Calculated properties

polar orthorhombic zirconium dioxide / r2SCAN / volume per atom: 11 Å³ per atom; vs experimental value: volume 11.28 Å³/atom (diffraction)
Pd4Cu5Sb (No. 2) / r2SCAN / volume per atom: 14 Å³ per atom
tellurium disulfide (TeS2) (No. 166) / HSE06 / volume per atom: 28 Å³ per atom
Cd2Sn2As3P (C2) / r2SCAN+rVV10 / volume per atom: 27 Å³ per atom
YAlSe3 (No. 6) / r2SCAN / volume per atom: 28 Å³ per atom
antimony arsenide (SbAs) (No. 160) / r2SCAN+D4 / volume per atom: 26 Å³ per atom; vs experimental value: SbAs (R-3m): volume 25.35 Å³/atom (diffraction)
Bi4Te3S3 (R3m) / rev-vdW-DF2 / volume per atom: 30 Å³ per atom
strontium phosphide (Sr3P2) (No. 122) / r2SCAN / volume per atom: 30 Å³ per atom
DyMg2Cr3S8 (No. 166) / r2SCAN / volume per atom: 20 Å³ per atom
Zr5O2 (No. 12) / r2SCAN / volume per atom: 17 Å³ per atom
Li2PdH2 (I4/mmm) / r2SCAN / volume per atom: 10 Å³ per atom
Sc2Se (No. 62) / r2SCAN / volume per atom: 21 Å³ per atom
CuGa5Se4S4 (P-42m) / r2SCAN+rVV10 / volume per atom: 22 Å³ per atom
BiSb3O9 (P21/m) / r2SCAN+rVV10 / volume per atom: 13 Å³ per atom
CaYAlSiO6 (No. 7) / r2SCAN / volume per atom: 10 Å³ per atom
bismuth triazide (Bi(N3)3) (No. 2) / r2SCANh / volume per atom: 14 Å³ per atom